EAM (force field) gives Pt2CuAl in P4/mmm (remark: doubtful: it relaxed to a cell whose proportions differ from the given one's by over 8%; without LO-TO splitting) a top optical phonon of 300 cm-1.
MS-B86bl gives ordered Ga₀.₅Al₀.₅N in I-42d (+1.6% biaxial strain parallel to (100)) a calculated band gap of 2.8 eV.
DFT-PBEsol gives Mg3BN3 in P63/mmc (-1% biaxial strain in the (0001) plane) a lowest optical phonon at the zone centre (negative if imaginary) of 49.70 cm⁻¹.
rSCAN predicts that stishovite (SiO2) in P42/mnm has a volume of 8 Å³/atom. Experimentally, it has a volume of 7.76 Å³/atom (diffraction).
DFT-PBEsol predicts that HfPdAgIn intermetallic in F-43m has a lowest optical phonon at the zone centre (negative if imaginary) of 103.5 cm⁻¹, an electron-phonon coupling constant λ of 0.410 and an electrons' mean free path at 300 K of 5.683 nm.
GLLB-SC predicts that BeTe (beryllium telluride) in F-43m (+0.5% biaxial strain parallel to (111)) has a calculated smallest direct gap of 4.862 eV. Experiment gives unstrained BeTe (F-43m) a smallest direct gap of 4.1 eV (298 K).
DFT-r2SCAN predicts that Pb₆SSe₅ in C2/m has a volume of 29 Å³/atom.
DFT (LDA) gives MnAu2Ga in Fm-3m (-1.2% uniaxial strain along [110]) a net moment of 1.0 μB/atom.
PET-OMAD-S (machine-learned potential) predicts that silver magnesium copper sulfide (AgMgCuS₂) in Pccm (external pressure of 1.5 GPa) has a volume of 18 Å³/atom.
DFT-r2SCAN gives tungsten germanide (W₂Ge₃) in I4/mmm a volume of 15 Å³/atom.
HSE12s gives copper aluminum thallium selenide (Cu₂AlTlSe₄) in I-4 a calculated band gap of 0.9 eV.
WC predicts that HfAuGa in F-43m has a calculated band gap of 0.6 eV.